formula, symmetry, system, theory, remark, atomic volume [A^3/atom], expt.
AuCs₄H₃, Fmmm, Fmm2 ordering, r²SCAN, -, 37, -
Ni₃Co₂W₂, Cmmm, parallel spins, PBEsol, -, 12, -
YAgO2, R-3m, -, mBEEF, -, 17, -
Zn₂Pb₂S₃Te, Amm2, 2 GPa, CHGNet 0.3.0 (machine-learned potential), doubtful: it relaxed to a cell whose proportions differ from the given one's by over 8%, 27, -
Co2Cu3, R-3m, -, PET-OMat-S (machine-learned potential), -, 11, -
C₃H₉Br₂IS, C2/c, 2 GPa, PET-MAD-S 1.6 (machine-learned potential), -, 13, "C3H9Br2IS (C2/c) at ambient pressure: volume = 15.46 Å³/atom (293 K, diffraction)"
SnSc₂MgO₆, P3̄m1, -, rev-vdW-DF2, -, 13, -
Pd5CuCd4, P4/mmm, +1.5% uniaxial strain along [110], PET-OMAD-S (machine-learned potential), -, 16, -
CH₇Al₃O, P1̄, -, rVV10, -, 14, -
HfTi3C2N2, Pmmm, -1% biaxial strain in the (001) plane, GFN1-xTB (tight binding), -, 10, -
HgCN2, P21/c, -, rev-vdW-DF2, -, 16, volume = 15.25 Å³/atom (diffraction)
delta-GaSe, P63mc, -1.2% uniaxial strain along [1-100], HSE06+D3, -, 25, unstrained GaSe (P63mc): volume = 24.41 Å³/atom (diffraction)
WMoV₉, Cm, 4.5 GPa, MACE-MPA-0 (machine-learned potential), -, 14, -
AuSn4, I41/a, -, r²SCAN, -, 26, AuSn4 (Aea2): volume = 24.84 Å³/atom (diffraction)
PdNbTaSe₆, Cm, -, rVV10, -, 23, -
SrHgGeSe4, Ama2, at 3 GPa, r2SCAN+D3(BJ), -, 26, "SrHgGeSe4 (Ama2) at ambient pressure: volume = 27.61 Å³/atom (293 K, diffraction)"
AuCs₃Ge₄, Pmmn, ε_biax = -1.2% in the (001) plane, PBEsol, -, 34, unstrained AuCs3Ge4 (Pmmn): volume = 35.69 Å³/atom (diffraction)
Al₃Ti₂W, Amm2, uniaxial strain ε = -1.2% along [001], r²SCAN, -, 16, -
BeCN₂, I4̄2d, -, PBE0-1/3, -, 9, -
Zn₃Cd₃S₂Te₄, P3m1, -, LDA, -, 27, -
Mo₂Ti₂CN, Imm2, ε_biax = -4.5% in the (100) plane, PET-MAD-S 1.6 (machine-learned potential), -, 12, -
SnPo, F4̄3m, -, PBEsol, -, 47, -
Al₃RhRu₂, P4/mmm, -, PET-OMAD-S (machine-learned potential), -, 13, -
AgCu₂Pd, P4/mmm, -, HSE12s, -, 14, -